Simulation summary

formula & space group & system & expt. & theory & remark & result \\
\hline
zinc-blende cadmium sulfide & - & - & electronic permittivity = 5.27 (zincblende), refractive index = 2.5 (hawleyite, at 589 nm) & LDA & doubtful & relative permittivity εr (electronic contribution, averaged over directions) 6.889; long-wavelength refractive index n∞ averaged over polarisation directions 2.625 \\
Cd2AsBr & #156 & in the Cd2AsI lattice & - & PBE+D3(BJ) & - & mean nearest-neighbor separation 2.663 Å; average Br-site bond length (3 nearest neighbors) 2.926 Å \\
ordered Hf0.5Zr0.25Ti0.25O2 & #121 & -2% axial strain in the [110] direction & - & GGA-PBEsol & doubtful & electron band mass 2.40 mₑ \\
antimony trisulfide & - & 2D sheet & - & GGA-PBE & - & IP 6.11 eV \\
tausonite (strontium titanate) & - & (111) biaxial strain, ε = -1.5% & SrTiO3 (Pm-3m): electron mass = 1.8 mₑ (roughly, a density-of-states mass, at light doping, below 9 K, from the electronic specific heat, on Nb-doped single crystals) & RPBE & - & electron band mass 0.56 mₑ \\
BaTiO3 & Amm2 & -1.5% biaxial strain in the (010) plane & BaTiO3 (P4mm): band gap = 3.1 eV (undoped, approximate) & GW (G₀W₀@PBE) & - & theoretical Eg 3.96 eV \\
BaFe2C2O7 & #63 & - & - & PBE+U & - & E_f -1.93 eV per atom \\
ordered Ga0.8Al0.2As0.8Sb0.2 & #44 & -2.4% axial strain in the [001] direction & - & GGA-PBE & - & cell volume per atom 24.6 Å3/atom \\
Al2RuFeO6 (aluminum ruthenium iron oxide) & #146 & - & - & GGA-PBEsol & doubtful & cell volume per atom 9.4 Å3/atom \\
InAl5N5Sb & #156 & (0001) biaxial strain, ε = +2% & - & r²SCAN & - & cell volume per atom 14.5 Å3/atom \\
GeBiInS4 & I-4m2 & at 2 GPa & - & GGA-PBEsol & - & average DOS within approximately ±0.2 eV of the Fermi level 0.087 states/eV per atom \\
MnP2O7 & #176 & spin polarisation off & - & GGA-PBEsol & - & lattice constant a 4.869 Å; c-axis lattice parameter 12.18 Å; crystal density 3.041 g/cm3; mean nearest-neighbor separation 1.564 Å \\
FeGa2Te4 & P-42m & +2% biaxial strain in the (001) plane, other dimensions held & - & GGA-PBE & - & mean nearest-neighbor separation 2.643 Å; shortest center-to-vertex distance in the Te coordination polyhedron 2.615 Å; maximum first-shell Te–neighbour separation r_max 2.712 Å \\
Fe5Ni3Pt2 intermetallic & #166 & - & - & PET-OMat-S (machine-learned potential) & - & cell volume per atom 12.7 Å3/atom \\
ordered InP0.5As0.5 & #115 & - & - & PBE+D3(BJ) & - & cell volume per atom 27.0 Å3/atom \\
B1 cadmium telluride & - & - & CdTe (F-43m): shear modulus = 14 GPa (polycrystal, 298 K); CdTe (cubic, F-43m): Young's modulus = 36.52 GPa; CdTe (zincblende, F-43m): Poisson's ratio = 0.41, longitudinal speed of sound = 3.4 km/s (300 K) & GGA-PBE & - & average DOS within approximately ±0.4 eV of the Fermi level 0.367 states/eV per atom; GH 19.78 GPa; Hill Young's modulus EH 52.06 GPa; energy relative to wurtzite 169.4 meV/atom; νH 0.316; longitudinal sound speed in the polycrystalline material 3.270 km/s \\
rubidium copper trifluoride & #221 & - & - & GGA-PBEsol & - & average DOS within approximately ±0.4 eV of the Fermi level 0.328 states/eV per atom \\
ordered InTe0.5Se0.5 & - & 2D sheet, strained +2% along both in-plane axes & - & PW91 & - & strain energy Es 5.238 meV/atom; mean normal membrane stress (tension positive) 1.036 N/m \\
Hf2ZrCN2 & #139 & - & - & MACE-MPA-0 (machine-learned potential) & - & E_f -1.58 eV per atom \\
In4Al2As3Sb3 & #156 & +0.8% axial strain in the [11-20] direction & - & GGA-PBEsol & - & average lateral strain -0.259 % \\
InGaP2 & P3m1 & +0.8% biaxial strain in the (0001) plane & unstrained InGaP2 (alloy, F-43m): band gap = 1.9 eV (295 K) & GW (G₀W₀@LDA) & - & theoretical minimum direct band gap 0.957 eV \\
Cu2HgBr4 (copper mercury bromide) & #121 & - & - & LDA & without LO-TO splitting & top zone-centre optical mode 186 cm⁻¹ \\
HfSi4C5 & #160 & - & - & GGA-PBEsol & doubtful: it includes the strain energy of another functional's geometry & E_f -0.13 eV per atom \\
PtPdSi2 (platinum palladium silicide) & #9 & - & - & r²SCAN & - & average DOS within approximately ±0.4 eV of the Fermi level 0.243 states/eV per atom \\
LuAlNb2O8 (lutetium aluminum niobium oxide) & #8 & - & - & HSE & - & theoretical minimum direct band gap 5.024 eV \\
Ta5TiC3Si3 & #8 & - & - & GGA-PBE & doubtful: it includes the strain energy of another functional's geometry & E_f -0.43 eV per atom \\
TaMoPt2Se8 (tantalum molybdenum platinum selenide) & #187 & +0.8% axial strain in the [1-100] direction & - & rev-vdW-DF2 & - & cell volume per atom 21.3 Å3/atom \\
B20 nickel monosilicide & - & - & NiSi (Pnma): highest zone-centre phonon = 398 cm⁻¹ (film, Raman scattering at room temperature) & MACE-MPA-0 (machine-learned potential) & without LO-TO splitting & top zone-centre optical mode 359 cm⁻¹ \\
C15 CaPd2 & #227 & - & - & PET-OMat-S (machine-learned potential) & without LO-TO splitting & top zone-centre optical mode 238 cm⁻¹ \\
AlFeP2S6 & - & sheet, +1.2% uniaxial strain along a shortest lattice vector & - & GGA-PBEsol & - & largest local magnetic moment (spin contribution) 2.670 Bohr magnetons; strain energy Es 0.876 meV/atom; 2D uniaxial stress σ (positive in tension) 0.875 N/m \\
ScCrInC (scandium chromium indium carbide) & #187 & - & - & GGA-PBEsol & - & theoretical Eg 0.00 eV \\
Co3Ni5Si8 (cobalt nickel silicide) & #6 & -2% axial strain in the [001] direction & - & GGA-PBE & - & average DOS within approximately ±0.4 eV of the Fermi level 0.322 states/eV per atom; strain energy Es 1.488 meV/atom; axial stress under uniaxial loading (tensile positive) -1.941 GPa \\